Calculated properties

According to DFT-PBE, orthorhombic Ti2W2Si3Ge (#25) ((010) biaxial strain, ε∥ = +2%, ε⊥ = 0) has a density of states within about 0.2 eV of the Fermi energy of 0.438 states/eV per atom. According to DFT (LDA), monoclinic NiPt3Ge2Si2 (#6) has a density of states within about 0.2 eV of the Fermi energy of 0.272 states/eV per atom. At the DFT (LDA) level, tetragonal Ni6FeMn (#123) shows a net spin moment of 1.19 Bohr magnetons per atom. At the vdW-DF-C09 level, a 2D form of MoWVS6 shows a work function Φ of 5.83 eV. At the DFT-r2SCAN level, MgNbO3 (Pm-3m) shows a density of states within about 0.2 eV of the Fermi energy of 0.282 states/eV per atom. According to PET-MAD-S 1.6+D3(BJ) (machine-learned potential), rhombohedral ordered HgSe0.5Te0.5 (#160) has a mean atomic volume of 32.0 A^3/atom. According to DFT-PBEsol, Mg3Pb5S7Se (R3m) has a mean atomic volume of 22.9 A^3/atom. According to LAK, monoclinic Ni2PdPt (#8) (antiferromagnetic order between adjacent (100) planes) has a computed Eg of 0.00 eV. At the DFT-PBEsol level, AlN ((10-10) biaxial strain, ε∥ = +1%, ε⊥ = 0) shows a computed lowest direct bandgap of 3.830 eV. Measurements on unstrained AlN (2H, P63mc) find a band gap of 6.2 eV (direct). According to HSEsol, orthorhombic TiSi2O6 (#21) (at 2 gigapascals) has a computed Eg of 6.09 eV. According to SevenNet-0 (machine-learned potential), tetragonal SnPbCu2Te4 (#82) has a lowest optical phonon frequency at Γ (imaginary shown as negative) of 27.91 cm^-1. According to DFT-PBEsol, SrAl2TiO6 (P4/mmm) has an elastic tensor component C33 of 380.5 GPa, an elastic tensor component C44 of 117.8 GPa, an isotropic Poisson ratio (VRH) of 0.235, a polycrystalline P-wave velocity of 8.724 km s⁻¹, a vt (polycrystal) of 5.133 km s⁻¹ and a θD from the mean sound velocity of 791.2 K. At the PBE+U level, tetragonal V5Sr4BaO15 (#123) shows a net spin moment of 0.20 Bohr magnetons per atom. At the r²SCAN+D3(BJ) level, hexagonal ordered GaSe0.5S0.5 (#186) ((0001) biaxial strain, ε = -1%) shows a mean atomic volume of 22.6 A^3/atom. According to DFT-PBE, orthorhombic NbTa2Si6 (#21) ((001) biaxial strain, ε∥ = +2%, ε⊥ = 0) has a density of states within about 0.2 eV of the Fermi energy of 0.342 states/eV per atom, an E_strained − E_unstrained of 14.65 meV per atom and a direction-averaged in-plane stress σip (positive for tension) of 7.742 GPa. At the DFT-PBEsol level, rhombohedral Ru3W (#166) shows a density of states within about 0.2 eV of the Fermi energy of 1.446 states/eV per atom and a Fermi-surface average of vF of 3.227 10⁵ m/s. At the DFT (LDA) level, tetragonal Mn2Cu2AsSb (#99) (under uniaxial strain of +2.4% in the [001] direction, other dimensions fixed) (remark: not the ground state) shows a density of states within about 0.2 eV of the Fermi energy of 0.576 states/eV per atom, a spin polarization P close to the Fermi level of -37.11 % and a largest local magnetic moment (spin contribution) of 3.972 μB. At the DFT-PBE level, orthorhombic ordered W0.8Mo0.2 (#69) shows a maximum first-shell W–neighbour separation r_max of 2.762 Å. According to revPBE, cubic Ta2Ba2O7 (#227) has an orientationally averaged effective hole mass (harmonic average) of 1.018 m_0. According to DFT-PBEsol, orthorhombic PbHfSr2O6 (#38) (same cell size and shape as Sr2HfTiO6) has a computed lowest direct bandgap of 2.505 eV. At the MACE-MPA-0 (machine-learned potential) level, rock salt YN (#225) (uniaxial [110] strain of -1.5%) shows a mean atomic volume of 14.7 A^3/atom. When unstrained YN (Fm-3m) is measured, the volume is 14.65 Å³/atom (diffraction). At the DFT-PBEsol level, tetragonal V3HfO8 (#115) (remark: doubtful: it includes the strain energy of another functional's geometry) shows a formation energy of -2.45 eV per atom. At the DFT-PBEsol level, rhombohedral KAsCO (#160) (remark: doubtful) shows a cell parameter along the c axis of 15.80 Å. At the HSE06@PBE level, orthorhombic Y2Se3 (#62) ((001) biaxial strain, ε = +2%) shows a computed lowest direct bandgap of 1.222 eV. According to WC, La2BiAlO6 (P4/mmm) (remark: doubtful) has a density of states within about 0.2 eV of the Fermi energy of 0.317 states/eV per atom. At the DFT-PBEsol level, orthorhombic CdPdSi (#69) (at 1.5 gigapascals) shows a density of states within about 0.2 eV of the Fermi energy of 0.331 states/eV per atom. At the rVV10 level, monoclinic ordered Ta0.25Nb0.75N (#5) (remark: doubtful: the k-points may have missed a band edge, or a crossing of bands) shows an electron effective mass of 0.50 m_0. At the GFN1-xTB (tight binding) level, BN (Fm-3m) shows an energy relative to the P63/mmc phase of 1696 meV per atom. At the DFT-HSE06 level, Zn2Cd2SeTe3 (C2) shows a computed Eg of 1.76 eV. At the DFT-r2SCAN level, tetragonal TlMgAg4La2 (#123) shows a mass density of 8.190 g/cm3, an average distance from each atom to its closest neighbor of 3.115 Å, a length of lattice vector a of 5.093 Å, a cell parameter along the c axis of 7.332 Å and an average Tl-site bond length (8 nearest neighbors) of 3.184 Å. According to DFT-PBEsol, cadmoindite (In2CdS4) has a B0 of 72 GPa. In experiments on it, the bulk modulus is 78 GPa (powder, high-pressure X-ray diffraction). According to DFT-PBE, CuGaO2 (R3m) (at 3 GPa) has a computed Eg of 0.00 eV. Experimentally, CuGaO2 (phase not stated) at ambient pressure has an optical gap of 3.6 eV (direct absorption edge, at F and L points).